crystal, space group, system, theory, volume [Å³ per atom], experiment
CsNb3Te3, P21/m, no spin, r2SCAN+rVV10, 30.9, -
Re₃S₂Br₅, "R3, #146", -, DFT-r2SCAN, 31.8, -
elemental phosphorus, "I-43d, #220", -, DFT-PBE, 16.9, "P (Cmce): volume 19.03 Å³/atom (293 K, diffraction)"
PbGeTeS, "Pmn2₁, #31", -, DFT-PBE, 28.0, -
Co₂Ni₃Zn₅, "P4/mmm, #123", -, DFT-r2SCAN, 11.8, -
BiHgO₂I, "P2₁/m, #11", -, r2SCAN+D4, 23.5, -
LiSbO3, C2/c, -, DFT-r2SCAN, 11.6, LiSbO3 (Pnna): volume 10.78 Å³/atom (diffraction)
PdGeF₈, "Imm2, #44", -, DFT-HSE06, 12.2, -
Ga₄NbO₈, "C2/m, #12", -, DFT-r2SCAN, 11.5, -
MnCuGe, "F-43m, #216", -, DFT-r2SCAN, 16.3, -
Sc₃Ir₅Ga₂, "R-3m, #166", -, DFT-PBE, 15.6, -
Zr5Pt3Ga, P63/mcm, -, DFT-r2SCAN, 19.3, -
Na₆Mn₅Te₈, "C2, #5", -, DFT-r2SCAN, 30.6, -
Be₃Ga₂B₂S₉, "Cc, #9", -, DFT-r2SCAN, 16.6, -
RbNaHfF₆, "P4/nmm, #129", -, DFT-PBEsol, 17.9, -
cobalt(III) oxyhydroxide, "Pnma, #62", -, r2SCAN+rVV10, 7.1, CoO(OH) (P63/mmc): volume 7.77 Å³/atom (diffraction)
LaMn2Ge2, I4/mmm, -, r2SCAN+rVV10, 19.5, -
LuAuO, "P4/nmm, #129", -, optB86b-vdW, 16.7, -
half-Heusler LiInSn, F-43m, -, DFT-r2SCAN, 25.3, volume 24.80 Å³/atom (diffraction)
Y₂MgGeO₆, "P2₁/c, #14", -, DFT-r2SCAN, 10.9, -
Cs₃Ba₆Ge₂Cl₇, "P-31m, #162", -, r2SCAN+rVV10, 37.8, -
CaCo2N2, Immm, -, DFT-r2SCAN, 12.2, -
FeSiO3, C2/c, -, r2SCAN+U, 10.8, "FeSiO3 (Pbca): volume 10.94 Å³/atom (297 K, diffraction)"
Th₂NCl₂, "P-3m1, #164", -, r2SCAN+rVV10, 23.0, -